Formula; Space group; Case; Method; Remark; Result; measured
LaAlTe₂ (lanthanum aluminum telluride); Pm, No. 6; -1.2% uniaxial strain along [001]; GW (G0W0 from r²SCAN); -; theoretical band gap E_g 0.8 eV; -
BaSr₃Co₂Pd₂N₂; Fmmm, No. 69; +1% biaxial strain in the (010) plane; DFT (LDA); -; mean density of states in a window of roughly ±0.2 eV centred on E_F 0.434 states/eV per atom; -
intermetallic Ba₂In₃Sn; Cm, No. 8; -; DFT (PBEsol); -; atomic volume 32 Å³/atom; -
intermetallic Pd₃Ag; Pm-3m, No. 221; -2.25% biaxial strain in the (001) plane, other dimensions held; MVS; doubtful; average Fermi velocity 3.104 10⁵ m/s; -
Sn₂TiTe₆ (tin titanium telluride); C2/m, No. 12; -; hybrid DFT (HSE06); doubtful: it includes the strain energy of another functional's geometry; E_form -0.3 eV per atom; -
BaSiTe₃; P-1, No. 2; -; DFT (r2SCAN); -; "wavenumber of the lowest-lying optical phonon at the Brillouin zone centre (negative if imaginary) 36.15 cm⁻¹; average high-frequency dielectric constant 7.016; mean long-wavelength refractive index 2.649"; -
intermetallic BaIn₂AgZn; I4mm, No. 107; on the lattice of BaMg2AgZn; hybrid DFT (HSE06); -; mean density of states in a window of roughly ±0.2 eV centred on E_F 0.452 states/eV per atom; -
Na₂GeBr₂Cl₂; Cmmm, No. 65; -; DFT (r2SCAN); -; atomic volume 27 Å³/atom; -
In₄NAs₂Bi; R3m, No. 160; on the lattice of In4NAs2Sb; r²SCAN+rVV10; -; theoretical band gap E_g 0.0 eV; -
intermetallic BaPtSn₃; I4mm, No. 107; -; DFT (r2SCAN); -; "ρ 8.428 g cm⁻³; mean NN distance 2.862 angstrom; unit-cell edge length a 4.934 angstrom; length of lattice vector c 11.15 angstrom; mean distance between the Sn site and its first-shell neighbors 2.923 angstrom"; a = 4.85 Å (single crystal, single-crystal X-ray diffraction)
intermetallic CaCuIn₂; Cmcm, No. 63; at 2 GPa; DFT (r2SCAN); -; "maximum distance from In to its first-shell neighbors 3.457 angstrom; ΔV/V -3.200 %"; -
cadmium silicon phosphide; I-42d, No. 122; -; r²SCAN0; -; theoretical band gap E_g 2.8 eV; band gap 2.2 eV
hexagonal close-packed rhodium metal; -; at 12 GPa; r²SCAN+rVV10; -; "mean density of states in a window of roughly ±0.2 eV centred on E_F 1.501 states/eV per atom; orientationally averaged unscreened plasma frequency 8.868 eV; Drude ħω_p (ab-plane component) 8.318 eV; c-axis Drude plasma frequency 9.877 eV; orientationally averaged ρλ figure of merit 3.588 10⁻¹⁶ Ω m²; ρλ figure of merit for basal-plane transport 4.406 10⁻¹⁶ Ω m²"; "Rh (Fm-3m): product of resistivity and mean free path 4.5 10⁻¹⁶ Ω m² (film, by Fuchs' model, Fuchs-Sondheimer fit of resistivity against thickness); Rh (Fm-3m) at ambient pressure: plasma energy 5.19 eV (from infrared Drude fit, optical)"
In5GaP5As; P3m1; -1% biaxial strain in the (11-20) plane; GFN1-xTB (tight binding); -; "strain energy E_s 1.734 meV atom⁻¹; mean biaxial stress (tension positive) -1.097 GPa"; -
B₇N₄As₃; I-4m2, No. 119; -; DFT (r2SCAN); -; electron effective mass m* 0.30 m0; -
Hg₅Se₄Te; R3m, No. 160; -; r²SCAN-L; -; E_form -0.2 eV per atom; -